Calculated properties

| Compound | Symmetry | Case | Functional | Remark | Result | observed |
|---|---|---|---|---|---|---|
| Ta4P5 | I4/m, #87 | - | SOGGA | - | density of states within about 0.2 eV of the Fermi level 0.480 states/eV per atom | - |
| Al2SSeTe | P1, #1 | P1 ordered phase, 62% dissimilar pairs | DFT-HSE06 | - | calculated band gap 2.52 eV | - |
| SrHfO3 (strontium hafnate) | P6_3mc, #186 | under 15 GPa | vdW-DF2 | - | calculated smallest direct gap 2.591 eV | SrHfO3 (Pnma): band gap 6.1 eV (film, spectroscopic ellipsometry) |
| Co3Si | Fm-3m, #225 | same cell size and shape as Ru3Si | DFT-HSE06 | - | density of states within about 0.2 eV of the Fermi level 0.371 states/eV per atom; spin polarisation near the Fermi level -37.48 %; largest spin moment on one atom 2.074 μB | - |
| BiBaLiICl5 | P1, #1 | - | DFT-r2SCAN | - | formation energy -1.83 eV per atom | - |
| CdZnCaSO6 | R3, #146 | - | DFT-r2SCAN | doubtful: the cells may differ in a second way, such as a distortion that only some of them made, so their differences needn't come from the stated change | volume 10.7 Å³ per atom | - |
| In3MgCa3Sr | R-3m, #166 | R-3m ordered phase, 50% dissimilar pairs | WC | doubtful: it includes the strain energy of another functional's geometry | energy relative to the R3m order with 50% unlike pairs 5.979 meV/atom | - |
| Ag2Sb2MnTe6 | C2/m, #12 | - | DFT (LDA) | doubtful: it includes the strain energy of another functional's geometry | formation energy 0.02 eV per atom | - |
| RhBaSbO6 | P-31c, #163 | - | DFT-r2SCAN | - | volume 15.4 Å³ per atom | - |
| C8H7BrO2 | P-1, #2 | under 6 GPa | HSE06+D3(BJ) | - | calculated band gap 2.96 eV | - |
| RuSr2S4 | I4/mmm, #139 | - | MACE-MPA-0 (machine-learned potential) | - | formation energy -1.12 eV per atom | - |
| Mg2Eu | P6/mmm, #191 | - | DFT-PBEsol | - | density 4.077 g/cm³; mean distance to the nearest neighbour 3.158 Å; lattice constant a 5.342 Å; lattice constant c 3.306 Å; mean distance from the Mg site to its 3 nearest neighbours 3.084 Å | - |